compound & space group & system & theory & remark & theoretical energy gap [eV] & observed \\
\hline
tetragonal NbAs & I4$_1$md, #109 & - & HSE03 & - & 0.0 & band gap 0 eV (metallic, no gap) \\
cubic Ir$_3$ZrB & Pm$\bar{3}$m, #221 & - & DFT (r2SCAN) & - & 0.0 & - \\
tetragonal Cu$_2$NiAl$_3$ & P4mm, #99 & - & DFT (LDA) & - & 0.0 & - \\
rhombohedral AuRbF$_6$ & R$\bar{3}$, #148 & (0001) biaxial strain, ε = -0.5% & MGGAC & - & 3.2 & - \\
Tl2CuAuI6 & I4/mmm & on the lattice of Cs2CuAuI6 & hybrid DFT (HSE06) & doubtful: two programs disagree under PBEsol & 1.5 & - \\
trigonal Sn$_3$TaS$_8$ & P$\bar{3}$m1, #164 & - & DFT (LDA) & - & 0.0 & - \\
tetragonal CuRu$_4$Mo & I422, #97 & - & hybrid DFT (HSE06) & - & 0.0 & - \\
Cd2MgSe2Te & P3m1 & - & hybrid DFT (HSE06) & - & 1.6 & - \\